* Pb$_4$ZnF$_{10}$ (space group I4/mmm): r²SCAN volume per atom 15.1 A^3/atom
* LiCaF$_3$ (space group R3c): r²SCAN volumetric mass density 3.02 g/cm^3, E$_{hull}$ (compound itself excluded from the hull) 78 meV/atom, cohesive energy (E$_{coh}$) 5.00 eV atom⁻¹
* monoclinic lead phosphate (100) (space group C2/c), against: CdTe: HSE06, with the vacuum from r²SCAN+rVV10 ionisation energy calculated with HSE06 6.11 eV, electron affinity (EA) from the HSE06 hybrid functional 1.33 eV
* Sb in Ag at 400 °C and −1.5 GPa: PBEsol (remark: positive pressure is hydrostatic tension) relaxation volume of the solute 6.74 Å3, attempt frequency (ν*) 2.10 THz
* ZrCd$_2$ (space group I4/mmm): r²SCAN E$_{form}$ -0.14 eV atom⁻¹
* Mg2PtSi (space group P63/mmc): r²SCAN+rVV10 E$_{form}$ -0.65 eV atom⁻¹
* AcRuGa$_2$ (space group Cmcm): r²SCAN volumetric mass density 8.76 g/cm^3, E$_{hull}$ (compound itself excluded from the hull) 64 meV/atom, cohesive energy (E$_{coh}$) 4.39 eV atom⁻¹, electronic density of states at the Fermi level N(E$_F$) 0.62 per eV per atom
* holmium oxychloride (space group P4/nmm): r²SCAN volume per atom 16.6 A^3/atom [lab value: volume = 16.68 Å³/atom (diffraction)]
* LaIr$_2$B$_2$C (space group I4/mmm): r²SCAN E$_{form}$ -0.64 eV atom⁻¹
* LuPd$_2$Sn (space group Fm-3m): r²SCAN magnetic moment per atom 0.00 μB/atom
* SrBr2 (space group Pnma): PBEsol ΔSCF Stokes shift of the Ce³⁺ emission 0.51 eV
* lithium hexafluorotitanate (space group P-31m): r²SCAN+rVV10 electron DOS mass 28.35 m_0, electron effective mass in the lightest direction 18.72 m_0, heaviest principal electron mass 25.76 m_0, energy of the next band above the CBM at the same k-point, relative to the CBM 0.09 eV, density of states effective mass of holes m$_{dh}$ 7.78 m_0, lowest hole effective mass in any crystal direction 1.81 m_0
* GeIBr (space group R-3m): HSE06+D3 magnetic moment per atom 0.00 μB/atom
* Ca$_2$PdPt (110) (space group Fm-3m): r²SCAN E$_{vac}$ − E$_F$ 3.13 eV
* NaGe$_2$N$_3$ (space group Cm): r²SCAN volume per atom 12.2 A^3/atom
* Au overlayer on Pt(111) (−1.5% applied strain): RPBE with the computational hydrogen electrode ORR overpotential η$_{ORR}$ 0.880 V
* Nb5GaSn3 (space group P63/mcm): r²SCAN E$_{form}$ -0.26 eV atom⁻¹
* CrB-type calcium monosilicide: r²SCAN volumetric mass density 2.39 g/cm^3, cohesive energy (E$_{coh}$) 3.99 eV atom⁻¹, electronic density of states at the Fermi level N(E$_F$) 0.375 per eV per atom [lab value: density = 2.39 g/cm³]
* 4H-SiC with 3 H added and 1 Si removed (q = +1, structure 462057): r²SCAN energy change from the start -2.67 eV
* Zr$_3$Ni (023) (space group Cmcm), without spin polarization: r²SCAN E$_{vac}$ − E$_F$ 3.99 eV
* BaPt$_2$ (space group P6/mmm): PBE volumetric mass density 11.06 g/cm^3, E$_{hull}$ (compound itself excluded from the hull) 21 meV/atom, cohesive energy (E$_{coh}$) 5.07 eV atom⁻¹, electronic density of states at the Fermi level N(E$_F$) 0.16 per eV per atom
* LaPdSi (space group I41md): PBEsol E$_{form}$ -0.95 eV atom⁻¹
* Be$_3$Te$_2$I$_2$ (space group I-42d): r²SCAN+rVV10 magnetic moment per atom 0.00 μB/atom
* crystal of GaP with zinc doping of 10^17 per cm³, thermally annealed at 475 °C following 500 °C growth at anion share 0.7 under hydrogen at 10^−1 bar: r²SCAN (remark: an upper limit) log10(compensating charge concentration [cm^-3]) 12